Calculated properties

cubic NbMo (space group Fd-3m), (001) face, 12.8 Å film / r2SCAN / mean distance to the nearest neighbour 2.718 Å / distance between the film's outermost nuclei 11.21 Å / shortest distance between two atoms 2.638 Å
triclinic VGa2Al8 (space group P-1) / PBEsol / density of states within about 0.4 eV of the Fermi level 0.429 states/eV per atom
GaAlPAs (space group Pmm2), Hg substituting for Al, 1 in 8 / HSE06 (remark: doubtful: it includes the strain energy of another functional's geometry) / substitution energy 2.66 eV
Y2MnNiO6 (space group C2/m), neutral Y vacancy, 40-atom cell / r2SCAN+rVV10 / net spin moment of the cell 17 μB / largest spin moment on one atom 2.792 μB
Ni6TiSi2Ge2 (space group Amm2) / vdW-DF-C09 (remark: doubtful: it includes the strain energy of another functional's geometry) / energy of mixing from Ni6TiGe4 and Ni6TiSi4 in the P-6m2 structure -13.25 meV/atom
tetragonal La5Ag (space group P4/mmm), Cu_Ag, 1 in 4 / r2SCAN / lattice constant a 3.803 Å / lattice constant c 13.88 Å / mean distance from the doped site to its 8 nearest neighbours 3.199 Å / change in volume per atom -0.686 %
hexagonal ScAuIn (space group P6_3/mmc), (10-10) face, 4.1 Å film / SOGGA (remark: doubtful: it includes the strain energy of another functional's geometry) / surface energy 1.46 J/m2
tetragonal Fe5Pt4Pd (space group P4/mmm), (110) face, 7.6 Å film / PBEsol / surface energy 2.49 J/m2
Sc5PtPd2 (space group Fmmm) / HSE06 / density of states within about 0.4 eV of the Fermi level 0.782 states/eV per atom
double perovskite La2ZnTiO6, (010) face, 8.4 Å film / HSE06 / theoretical band gap 4.64 eV [experiment: bulk La2ZnTiO6 (P21/c): band gap = 3.9 eV (powder, diffuse reflectance)]
orthorhombic Te2Br (space group Pnma), Cl_Br (site 2 of 2), 1 in 16 / PET-MAD-S 1.6+D3(BJ) (machine-learned potential) / substitution energy -0.12 eV
orthorhombic Cu5AuSn2 (space group Amm2), As_Sn (site 2 of 2), 25% As / PBEsol / density of states within about 0.4 eV of the Fermi level 0.284 states/eV per atom
monoclinic ordered SnS0.4Se1.6 (space group C2/m), isolated sheet, 1 layer / HSE06+D3 / mean distance to the nearest neighbour 2.648 Å / height between the outermost atoms 3.250 Å / lattice constant a 3.781 Å / lattice constant b 32.68 Å
orthorhombic ordered Ba0.5Sr0.5O2 (space group Cmmm) / HSE06 / energy of mixing from BaO2 and SrO2 in the I4/mmm structure 29.84 meV/atom
trigonal Hf6PtTe2 (space group P31m) / LDA / density of states within about 0.4 eV of the Fermi level 0.612 states/eV per atom
Rb2Cd2OSeS (space group P-1) / r2SCAN / electron effective mass 0.25 m_e
NiNb2S4TeSe (space group P-1) / rVV10 / bulk modulus 39 GPa
hexagonal FePtNi6 (space group P-6m2) / PBEsol / magnetic moment 0.86 μB/atom
Pt8Sb (space group C2/m) / PBEsol / lattice constant a 9.270 Å / lattice constant b 8.389 Å / lattice constant c 3.979 Å / density 19.98 g/cm³ / mean distance to the nearest neighbour 2.789 Å / mean distance from Sb to its 12 nearest neighbours 2.804 Å
tetragonal ordered Cd0.2Hg0.8Te (space group I-4m2), (100) face, 9.2 Å film / LDA / theoretical band gap 0.79 eV [experiment: bulk Cd0.2Hg0.8Te (alloy, F-43m): band gap = 0.16 eV (298 K, optical absorption)]
tetragonal Zr2TiZn3 (space group P4/mmm) / HSE06 / theoretical band gap 0.00 eV
tetragonal TiMoVO6 (space group P4_2nm), (100) face, 7.0 Å film / r2SCAN / largest spin moment on one atom 1.552 μB
Ti2Cu3Al3 (space group Pmmm), In substituting for Al (site 2 of 3), 1 in 12 / HSE06 (remark: doubtful: it includes the strain energy of another functional's geometry) / substitution energy 0.55 eV
tetragonal TaPd (space group P4/nmm) / v2-sregTM / density of states within about 0.4 eV of the Fermi level 0.601 states/eV per atom
monoclinic Ge5Si (space group C2/m) / PBEsol / shear modulus (Hill average) 52.15 GPa / Young's modulus (Hill average) 126.2 GPa / Poisson's ratio (Hill average) 0.210 / Vickers hardness (empirical estimate) 7.875 GPa / longitudinal speed of sound in a polycrystal 5.409 km/s
orthorhombic ordered CsCl0.75Br0.25 (space group Cmmm), Se_Cl (site 2 of 2), 1 in 12 / DD-r2SCANH (remark: doubtful) / theoretical widest gap near the Fermi level 4.141 eV
La4Te7 (space group Cmm2), I substituting for Te (5-fold site), 1 in 21 / PBEsol / density of states within about 0.4 eV of the Fermi level 0.190 states/eV per atom
tetragonal Fe2PtPd (space group P4/mmm), (110) face, 9.5 Å film / HISS (remark: doubtful: the run may have ended in a false, metastable or unconverged electronic or spin state) / work function 4.58 eV
triclinic Ca10N4Se3S (space group P1) / PBEsol / volume 20.9 Å³/atom
tetragonal MgWRh2 (space group P4/mmm), (110) face, 6.1 Å film / HSE06 / theoretical band gap 0.00 eV
orthorhombic LaLu2TaO7 (space group Cmcm), Ti_Ta, 1 in 4 / PBEsol (remark: doubtful) / net spin moment of the cell 0.115 μB / largest spin moment on one atom 0.017 μB
cubic Ba2TiSnO6 (space group Fm-3m), K_Ba, 1 in 8 / PET-OMAD-S (machine-learned potential) / substitution energy 3.39 eV